Simulation summary

hexagonal cadmium telluride (+1.5% (11-20) biaxial strain) was studied in GGA-PBEsol, where its volume per atom equals 35 Å³/atom. When unstrained CdTe (F-43m) is measured, the volume is 34.01 Å³/atom (diffraction).